First-principles data

| Formula | Symmetry | Case | Functional | Remark | Result | experimental value |
|---|---|---|---|---|---|---|
| Ag1 Bi2 F1 S3 | P21/m, no. 11 | - | B3PW91 | - | computed minimum vertical band gap 2.090 eV; median photon energy of the optical transitions 4.424 eV | - |
| inverse perovskite Sr3GeO | Pnma, no. 62 | uniaxial strain ∥ [010]: +1.2% | PBEsol | - | average volume per atom 25 Å3/atom | unstrained Sr3GeO (Pnma): volume 25.73 Å³/atom (diffraction) |
| aluminium (Al) | Pm-3n, no. 223 | - | LDA | - | average volume per atom 16 Å3/atom | Al (Fm-3m): volume 16.41 Å³/atom (diffraction) |
| Ge4 Li3 Rh8 Zn1 | I4/mmm, no. 139 | - | PBEsol | - | D(E) averaged from about 0.4 eV below to about 0.4 eV above EF 0.268 states/eV per atom; shear modulus (VRH average) 80.70 GPa; Young's modulus (Voigt–Reuss–Hill average) 207.6 GPa; stiffness matrix element C11 293.6 GPa; stiffness matrix element C12 132.3 GPa; stiffness matrix element C13 96.26 GPa | - |
| UReB3 | P63/mmc | - | HSE06 | - | computed band gap Eg 0.0 eV | - |
| C2 In12 N1 P3 | P1, no. 1 | under biaxial strain of +2.4% in the (001) plane | HSE06 | - | average volume per atom 21 Å3/atom | - |
| vanadium(IV) oxide(R) | - | uniaxial strain ∥ [110]: -1.2% | HSE06 | - | net magnetic moment μ 0.3 μB/atom | - |
| B2 Co2 La1 O3 Y2 | I4/mmm, no. 139 | - | r2SCAN | doubtful: it includes the strain energy of another functional's geometry | ΔEf -1.9 eV atom⁻¹ | - |